First-principles data

SnSi5 [P31m], neutral Si vacancy (site 5 of 5), 36-atom cell, Si-rich by LDA (remark: doubtful: it includes the strain energy of another functional's geometry) → E_f 3.35 eV
rhombohedral GeSe [R3m], neutral Ge-on-Se antisite, 32-atom cell by rev-vdW-DF2 → average displacement of first-nearest-neighbor atoms away from the defect site -0.053 Å, maximum host-atom displacement 0.093 Å
Pd2Pt3 [C2/m, no. 12] by PBEsol → density of states within about 0.2 eV of the Fermi energy 1.826 states/eV per atom
SnHgSe2 [Cm], sheet, 4 layers by PBE+D3(BJ) → CBM depth below vacuum 4.89 eV
Nb7W [Im-3m] by MACE-MPA-0 (machine-learned potential) → Voigt-Reuss-Hill Poisson ratio ν_VRH 0.440
NbO [Pm-3m, no. 221], (110) surface, thickness t = 7.9 Å by r2SCAN → density of states within about 0.2 eV of the Fermi energy 0.653 states/eV per atom
hexagonal Na3Sb by PBE → ΔE_f -0.44 eV atom⁻¹; vs measured: formation enthalpy = -0.588 eV/atom (hexagonal, 298 K)
PtPdSi2 [Pmn21], (100) surface, 5.3 Å film by PBE (remark: doubtful: it includes the strain energy of another functional's geometry) → surface energy γ 1.45 J/m^2
Zn2SiO4 [Pbam, no. 55], (010) surface, thickness t = 14.0 Å by LDA → ionization energy 5.77 eV
Sn2CdMgO6 [Pmc21, no. 26] by SevenNet-0 (machine-learned potential) → ΔE_f -1.74 eV atom⁻¹
rock salt LiCl by SevenNet-0 (machine-learned potential) → atomic volume 16.9 Å^3/atom; vs measured: volume = 17.00 Å³/atom (diffraction)
In2S2Se [C2, no. 5] by PBE → cell parameter a 11.70 Å, b 6.784 Å, c-axis length 7.164 Å, crystal density 5.146 g/cm3, mean nearest-neighbour distance 2.611 Å, conventional unit cell angle β 122.2 degrees
HfSiSe [P4/nmm, no. 129], (100) surface, thickness t = 5.4 Å by LDA → E_vac − E_F 4.73 eV
InCuSe2 [P3m1, no. 156], Cd on the In site, 25% Cd-doped, at a (0001) biaxial strain of +1% (ordered structure's axes) by PBEsol → theoretical E_gap (HOMO-LUMO) 0.000 eV
In4Se3S [P3m1, no. 156], Cd on the In site (site 2 of 4), 1 out of 16 by PBE+D3(BJ) → ΔE_sub 0.80 eV
Ga2In2S3Se [Pm, no. 6], Cd on the In site (next to 1 Ga, 2 S and 1 Se), 1 out of 8 by PBE → cell parameter a 5.665 Å, b 3.894 Å, c-axis length 9.838 Å, mean dopant-site bond length (CN = 4) 2.613 Å, ΔV_atom/V_atom 9.132 %